Simulation summary

* full-Heusler SnCo$_{2}$Ti: DFT (r2SCAN) DOS within ~0.4 eV of E$_{F}$ 0.243 states/eV per atom, electron spin polarization in an energy window around E$_{F}$ 76.70 %, maximum local spin moment 1.239 μB; vs lab value: ordered moment 1.03 μB (for Co, Moment per Co)